Within PBE, VN (space group R-3m) is found to have a bulk modulus of 327 GPa. In the lab, VN (Fm-3m) shows a bulk modulus of 268 GPa (single crystal, film, Voigt-Reuss-Hill average of measured single-crystal elastic constants).